First-principles data

Crystal & Symmetry & System & Theory & Remark & Result & experiment \\
\hline
La$_5$PSb$_4$ & No. 139 & biaxial ε$_∥$ = +3.6%, (001) plane & PBEsol & - & near-Fermi-level density of states (DOS, window half-width ≈ 0.2 eV) 0.123 states/eV per atom; E$_{strained}$ − E$_{unstrained}$ 36.03 meV per atom; average in-plane stress (σ$_{xx}$ + σ$_{yy}$)/2 (tensile > 0) 4.557 GPa & - \\
mercury monoxide & No. 154 & biaxial ε$_∥$ = +1.5%, (10$\bar{1}$0) plane & r²SCAN+D4 & - & electron effective mass 1.60 m0 & - \\
Rb$_2$FeSe$_2$O$_6$ & No. 166 & - & HSE06 & doubtful: it includes the strain energy of another functional's geometry & formation energy -1.4 eV/atom & - \\
RhPtAl$_2$ & No. 123 & - & PBEsol & without LO-TO splitting & highest phonon wavenumber at q = 0 (without LO–TO splitting) 330 cm^-1 & - \\
PbTe & Pm-3m & - & BEEF-vdW & - & volume 33 Å³/atom & PbTe (Fm-3m): volume = 33.61 Å³/atom (298 K, diffraction) \\
SnGe2STe2 & P-3m1 & - & PET-MAD-S 1.6 (machine-learned potential) & - & lowest Γ-point phonon frequency excluding acoustic modes (imaginary reported as negative) -115.2 cm^-1 & - \\
NiPtZn$_{10}$ & No. 44 & - & PET-OMat-S (machine-learned potential) & - & lowest Γ-point phonon frequency excluding acoustic modes (imaginary reported as negative) 68.82 cm^-1 & - \\
Pb$_3$ZnSTe$_3$ & No. 160 & - & PET-OMat-S (machine-learned potential) & without LO-TO splitting & highest phonon wavenumber at q = 0 (without LO–TO splitting) 193 cm^-1 & - \\
FrTlMnF5 & Pmmm & - & PBEsol & - & volume 20 Å³/atom & - \\
rock-salt SnS & Fm-3m & at 3 GPa & r2SCAN & - & a-axis lattice constant 5.721 Å; theoretical density 5.347 g/cm3; average nearest-neighbour interatomic distance 2.861 Å; distance from sulfur to the closest atom in its first coordination shell 2.861 Å; distance from sulfur to the furthest atom in its first coordination sphere 2.861 Å; volume change -4.552 % & SnS (NaCl type, Fm-3m) at ambient pressure: a = 5.8 Å (298 K); SnS (orthorhombic, Pnma) at ambient pressure: density = 5.22 g/cm³ (298 K) \\
Ga$_2$AlB$_2$N$_5$ & No. 160 & under 3 GPa pressure & PBEsol & - & electron effective mass 0.42 m0 & - \\
Hf2SiGeO8 & Pmma & - & N12 & - & hole effective mass (harmonic mean over directions) 1.931 m0 & - \\
Sn$_2$Te$_3$ & No. 166 & biaxial ε$_∥$ = +3.6%, (0001) plane & LDA (VWN) & - & near-Fermi-level density of states (DOS, window half-width ≈ 0.2 eV) 0.560 states/eV per atom & - \\
TlSe-type thallium indium selenide & - & - & HSE06@PBE & - & calculated bandgap energy 1.1 eV & band gap = 1.2 eV (indirect) \\
InGa7Se7S & P3m1 & +1% biaxial strain in the (0001) plane & rev-vdW-DF2 & - & electron effective mass 0.09 m0 & - \\
Y$_2$BiSe & No. 227 & - & PET-OMat-S (machine-learned potential) & - & volume 28 Å³/atom & - \\
bismuth selenide chloride & No. 11 & - & MVS & - & median optical transition energy E$_{med}$ 5.267 eV & - \\
Y3Tl & Pm-3m & - & r2SCAN & - & volume 29 Å³/atom & - \\
Y$_2$C$_3$N$_6$ & No. 12 & under uniaxial strain of +2% in the [010] direction, other dimensions fixed & PBEsol & doubtful & hole effective mass (harmonic mean over directions) 1.491 m0 & - \\
AgNiCuAl & No. 47 & - & PBEsol & - & formation energy -0.2 eV/atom & - \\
cobalt metal & No. 139 & - & optB88-vdW & - & magnetization M 1.7 μ_B/atom & Co (P63/mmc): saturation moment per atom = 1.7 μB (bulk) \\
Zr$_2$PdNi$_3$In$_2$ & No. 115 & - & BLYP & - & volume 17 Å³/atom & - \\
SrLaScO$_4$ & No. 107 & - & HSE06 & - & calculated E$_g$ (direct) 4.875 eV & - \\
GaAl$_3$P$_4$ & No. 25 & - & GW (G0W0 from r²SCAN) & - & calculated E$_g$ (direct) 2.481 eV & - \\